Simulation summary

Q: What does SevenNet-l3i5 (machine-learned potential) give for cobalt orthosilicate (Co$_{2}$SiO$_{4}$) [Fd$\bar{3}$m] ((001) in-plane biaxial strain of +1.5%)?
A: The E$_{strained}$ − E$_{unstrained}$ is 0.018 meV per atom and the average in-plane normal stress (+ tensile, − compressive) is 0.772 GPa.

Task: estimate the DFT-PBEsol result for AsTe [Fm$\bar{3}$m] ((111) in-plane biaxial strain of -1%).
Answer: lattice parameter a 5.827 Å, ρ$_{calc}$ 6.800 g/cm3, mean nearest-neighbour distance 2.914 Å, shortest As–neighbor distance in the first coordination shell 2.914 Å, largest As–ligand distance in the first coordination shell 2.914 Å and out-of-plane strain normal to (111) 1.522 %

Q: What does PBEsol+D3 give for an isolated sheet of Bi$_{4}$SeTe$_{5}$ (+1% uniaxial strain along the shortest lattice vector)?
A: The calculated band gap is 0.9 eV.

As measured, unstrained Bi2O2Se (I4/mmm) has a volume of 18.49 Å³/atom (diffraction).
Task: estimate the PBE+D3(BJ) result for bismuth oxyselenide (Bi$_{2}$O$_{2}$Se) [I4/mmm] (uniaxial [001] strain of -0.8%).
Answer: volume 18 Å³ per atom

Q: What does DFT-PBEsol give for AlBN2 [P3m1] (at 4 GPa)?
A: The lattice parameter a is 2.835 Å, the c lattice constant is 4.651 Å, the ρ$_{calc}$ is 3.376 g/cm3, the mean nearest-neighbour distance is 1.634 Å, the shortest Al–neighbor distance in the first coordination shell is 1.794 Å and the largest Al–ligand distance in the first coordination shell is 1.882 Å.

Q: What does SevenNet-l3i5+D3(BJ) (machine-learned potential) give for ZnSn3O4 [I4mm] (remark: doubtful: the cell is unstable against strain in DFT)?
A: The shear modulus (VRH average) is 14.23 GPa, the Young's modulus (Voigt–Reuss–Hill average) is 37.40 GPa, the second-order elastic constant C$_{11}$ is 148.7 GPa, the second-order elastic constant C$_{12}$ is 12.32 GPa, the second-order elastic constant C$_{13}$ is 8.57 GPa and the second-order elastic constant C$_{33}$ is 28.75 GPa.

Q: What does DFT-PBEsol give for Zr$_{3}$Si$_{3}$N$_{8}$ [R3]?
A: The volume is 12 Å³ per atom.

Q: What does DFT-PBEsol give for CoCu [Fd$\bar{3}$m]?
A: The ρ$_{calc}$ is 9.361 g/cm3, the mean nearest-neighbour distance is 2.486 Å and the lattice parameter a is 7.031 Å.

Q: What does CHGNet 0.3.0 (machine-learned potential) give for a sheet of BiSb5Se3Te6 (+0.75% uniaxial strain along a shortest lattice vector)?
A: The E$_{strained}$ − E$_{unstrained}$ is 0.056 meV per atom and the uniaxial stress (tension positive) is 0.086 N/m.

Q: What does MS2 give for an isolated sheet of Li$_{4}$OI$_{2}$ (biaxial strain ε$_{∥}$ = +2.25%)?
A: The electron affinity is 1.2 eV.

Q: What does DFT-r2SCAN give for ReFe$_{2}$Si [Fm$\bar{3}$m]?
A: The magnetic moment is 0.7 Bohr magnetons per atom.

Q: What does SevenNet-0 (machine-learned potential) give for NbTaW$_{2}$ [P4/mmm]?
A: The volume is 17 Å³ per atom.

In the lab, SrS (Fm-3m) shows a zone-centre TO phonon of 194 cm⁻¹ (NaCl type).
Task: estimate the DFT-PBEsol result for rock-salt SrS [Fm-3m] (remark: without LO-TO splitting).
Answer: maximum zone-center phonon frequency (no LO-TO splitting) 185 cm⁻¹

Q: What does vdW-DF2 give for a sheet of CdI2 (+2% biaxial strain in its plane) (remark: without LO-TO splitting)?
A: The maximum zone-center phonon frequency (no LO-TO splitting) is 130 cm⁻¹.

Task: estimate the DFT-r2SCAN result for Sr4CuCoN4 [C2/m] (+1% biaxial strain in the (001) plane).
Answer: E$_{strained}$ − E$_{unstrained}$ 1.486 meV per atom and average in-plane normal stress (+ tensile, − compressive) 1.413 GPa

Task: estimate the DFT-PBEsol result for Sn$_{5}$GeSi$_{4}$ [R3m] ((11$\bar{2}$0) in-plane biaxial strain of +2%).
Answer: out-of-plane strain normal to (11$\bar{2}$0) -1.654 %

Q: What does PBE+U give for EuMn4Al8 [I4/mmm]?
A: The lattice parameter a is 8.952 Å and the c lattice constant is 5.065 Å.

Q: What does DFT-PBE give for SbHF$_{2}$ [P4/mmm]?
A: The E$_{form}$ is -1.3 eV atom⁻¹.

Q: What does r²SCAN+rVV10 give for Ge$_{2}$HfTiO$_{6}$ [Fm$\bar{3}$m] (remark: doubtful)?
A: The hole effective mass (harmonic mean over directions) is 1.520 m0.

Task: estimate the PBE+D3(BJ) result for HfZrSe$_{4}$ [P$\bar{3}$m1] ([1$\bar{1}$00], [11$\bar{2}$0] shear strain component = +2.4%) (remark: without LO-TO splitting).
Answer: maximum zone-center phonon frequency (no LO-TO splitting) 259 cm⁻¹

Task: estimate the MACE-MPA-0 (machine-learned potential) result for HfZrSnSiO$_{8}$ [Pmmm].
Answer: shear modulus (VRH average) 92.48 GPa, Young's modulus (Voigt–Reuss–Hill average) 241.7 GPa, isotropic Poisson ratio (VRH) 0.306, speed of sound (longitudinal, polycrystalline) 7.185 km/s, isotropic aggregate V$_{S}$ 3.796 km/s and Debye temperature from elastic constants 555.9 K

Q: What does optB88-vdW give for Ti2PtPdSi4 [Pm] (remark: doubtful: it includes the strain energy of another functional's geometry)?
A: The E$_{form}$ is -0.4 eV atom⁻¹.

Q: What does r²SCAN+rVV10 give for SiC7 [P-43m]?
A: The volume is 7 Å³ per atom.

Task: estimate the PET-OMat-S (machine-learned potential) result for SmBCO (samarium barium copper oxide) ((001) in-plane biaxial strain of -1%).
Answer: E$_{strained}$ − E$_{unstrained}$ 2.358 meV per atom and average in-plane normal stress (+ tensile, − compressive) -2.763 GPa